crystal & symmetry & experiment & theory & atomic volume [A^3/atom] \\
\hline
MgCaSe₂ & #123 & - & DFT-r2SCAN & 23.5 \\
Sc₃Ge₂S & #71 & - & DFT-r2SCAN & 19.9 \\
Mo₅V₅Nb₂ & #12 & - & DFT-r2SCAN & 15.0 \\
Li4PtRuO6 & C2 & - & DFT-r2SCAN & 9.1 \\
In₂AuAg₆ & #12 & - & DFT-r2SCAN & 18.2 \\
NpLaBa₂O₆ & #14 & - & r2SCAN+U & 17.5 \\
C₁₅H₁₉NO₂S & #2 & - & r2SCAN+rVV10 & 9.0 \\
Rb₃BrCl₂ & #71 & - & r2SCAN+rVV10 & 36.8 \\
Ce3ThU2N6 & C2/m & - & DFT-r2SCAN & 16.0 \\
Ga₇Pd₄Mg₃ & #12 & - & DFT-r2SCAN & 17.1 \\
Al₉Rh₂Ba & #191 & - & DFT-r2SCAN & 19.1 \\
Ga₃Ru₄Fe & #139 & - & DFT-r2SCAN & 13.3 \\
TbLaNBr₃ & #12 & - & r2SCAN+rVV10 & 27.4 \\
TiFrTe₂ & #15 & - & r2SCAN+rVV10 & 42.0 \\
TmSrLiCl₆ & #163 & - & r2SCAN+rVV10 & 26.2 \\
Pb₃SI₃Br & #11 & volume = 34.20 Å³/atom (293 K, diffraction) & r2SCAN+rVV10 & 34.8 \\
Ba₁₀N₅AtBr₄ & #166 & - & r2SCAN+rVV10 & 29.5 \\
Ba2PaIrS6 & Fm-3m & - & DFT-r2SCAN & 24.1 \\
Ni2VTeSe2 & P21/m & - & r2SCAN+rVV10 & 20.1 \\
Al₆GaHf₂ & #12 & - & DFT-r2SCAN & 17.2 \\
Ag₄SbSe & #123 & - & DFT-r2SCAN & 22.3 \\
Ca2Pd4As3 & I-4m2 & - & DFT-r2SCAN & 19.7 \\
AgCuPd₂ & #166 & - & DFT-r2SCAN & 14.7 \\
CaEuO₂H₂Cl₂ & #156 & - & DFT-r2SCAN & 16.9 \\
Ir₂RhSr₂ & #71 & - & DFT-r2SCAN & 22.6 \\
CuMgP & #189 & - & DFT-r2SCAN & 14.6 \\
ULaCl₆ & #174 & - & r2SCAN+U & 26.8 \\
Ba3In2OsO9 & Immm & - & DFT-r2SCAN & 14.4 \\
Al₃NiSc₄ & #123 & - & DFT-r2SCAN & 18.3 \\
ScVC2 & P63/mmc & - & DFT-r2SCAN & 10.6 \\
SnScCuTe₃ & #12 & - & r2SCAN+rVV10 & 27.0 \\
Pa₂TlK₃Te₆ & #12 & - & r2SCAN+rVV10 & 37.6 \\